DFT results

Q: What does optB88-vdW give for Li2MgMn3O8 [R-3m]?
A: The calculated largest gap near EF is 0.831 eV and the calculated highest occupied to lowest unoccupied eigenvalue gap is 0.831 eV.

Q: What does HSE give for zinc-blende SiGe [F-43m]?
A: The calculated largest gap near EF is 1.268 eV and the calculated highest occupied to lowest unoccupied eigenvalue gap is 1.268 eV.
Experiment gives Si0.5Ge0.5 (alloy, amorphous) an optical gap of 1.45 eV (film, hydrogenated a-Si,Ge:H, about 50 at.% Ge, glow discharge, Tauc plot).

Q: What does LDA give for B1 strontium monoselenide?
A: The calculated largest gap near EF is 1.897 eV and the calculated highest occupied to lowest unoccupied eigenvalue gap is 1.897 eV.
When SrSe (Fm-3m) is measured, the band gap is 3.81 eV (single crystal, optical spectra).

Task: estimate the GGA-PBE result for indium-site zinc (ZnIn) (site 1 of 2) in Rh2O3(III)-type diindium trioxide (1 out of 16).
Answer: calculated largest gap near EF 0.691 eV and calculated highest occupied to lowest unoccupied eigenvalue gap 0.000 eV
In experiments on undoped In2O3 (cubic bixbyite, Ia-3), the band gap is 2.9 eV.